DFT results

When a two-dimensional (2D) nanosheet of CdCl₂ in R3̄m (2-layer stack) is calculated with rev-vdW-DF2, the calculated smallest direct gap is 3.613 eV. In experiments on bulk CdCl2 (R-3m), the band gap is 6.4 eV (single crystal, near-normal-incidence reflectance). When a (112̄0)-oriented surface of CdMgTe₂ in R3m (slab thickness = 4.6 Å) is calculated with HSE06@PBE, the calculated smallest direct gap is 3.048 eV.